Computed values

compound & symmetry & case & theory & V/N [A^3/atom] & experiment \\
\hline
K4CuCrS4 & I222 & +2% isotropic strain within the (001) plane & DFT-PBEsol & 25.5 & - \\
InGa2PSb2 & Imm2 & [100] axis strained uniaxially by +1.6% & DFT-PBEsol & 27.6 & - \\
wurtzite InP & - & - & LAK & 26.7 & InP (F-43m): volume 25.41 Å³/atom (diffraction) \\
Li2NbOsO6 & R3 & -2.4% biaxial strain in the (0001) plane & DFT (LDA) & 9.7 & - \\
LiBS2 & R3m & 8 GPa & SevenNet-l3i5 (machine-learned potential) & 13.3 & - \\
K3TiF7 & P4/mbm & - & DFT-PBEsol & 15.7 & - \\
Hf2SnSe6 & P-3m1 & - & r2SCAN+rVV10 & 25.6 & - \\
TiIrO4 & Cmmm & [001] axis strained uniaxially by +1% & DFT-PBEsol & 10.6 & - \\
AlB2-type YB2 & P6/mmm & -1% biaxial strain in the (0001) plane & DFT-PBE & 11.9 & unstrained YB2 (P6/mmm): volume 12.12 Å³/atom (diffraction) \\
Os6Al2C & P4/mmm & - & DFT-PBE & 13.7 & - \\
Mg3Zn5Te8 & Pmm2 & Pmm2 ordered phase, 54% dissimilar pairs & PET-MAD-S 1.6 (machine-learned potential) & 30.4 & - \\
YTaO4 & P-4m2 & at 9 GPa & RPBE & 11.3 & YTaO4 (P2/c) at ambient pressure: volume 12.22 Å³/atom (diffraction) \\
moncheite (PtTe2) & - & - & DFT-PBEsol & 25.2 & volume 24.43 Å³/atom (diffraction) \\
CsRbSbTlCl6 & F-43m & - & PET-MAD-S 1.6 (machine-learned potential) & 35.6 & - \\
Ge3Hf3N8 & P-6 & - & PET-OMAD-S (machine-learned potential) & 14.5 & - \\
MgSnO2 & Ama2 & - & MACE-MPA-0 (machine-learned potential) & 15.8 & - \\